Computed values

MS1 predicts that Fe2Pt2NiAuCu2 [P-4m2] (1 + 1 superlattice) has an average volume per atom of 13.1 Å³ per atom.

hybrid DFT (HSE06) predicts that Ba$_2$Sr$_2$SbBiO [I4mm] ((1,1) superlattice) has an average volume per atom of 34.8 Å³ per atom.

r2SCAN+rVV10 predicts that Ba$_2$SnPbO$_6$ [P4/mmm] ((2,2) superlattice) has an average volume per atom of 14.8 Å³ per atom.

DFT (r2SCAN) gives mercury(II) cyanamide (HgCN$_2$) [R$\bar{3}$m] an average volume per atom of 14.1 Å³ per atom. When HgCN2 (P21/c) is measured, the volume is 15.25 Å³/atom (diffraction).

DFT (r2SCAN) predicts that La2AgAuIn6 [P4mm] (1 + 1 superlattice) has an average volume per atom of 25.6 Å³ per atom.

MACE-MPA-0 (machine-learned potential) predicts that SrYO$_2$I [I4mm] has an average volume per atom of 23.3 Å³ per atom.

DFT (r2SCAN) predicts that CoPtNiSi3 [#160] has an average volume per atom of 13.5 Å³ per atom.

MACE-MPA-0 (machine-learned potential) predicts that AgCuIn2 [P-6m2] has an average volume per atom of 20.0 Å³ per atom.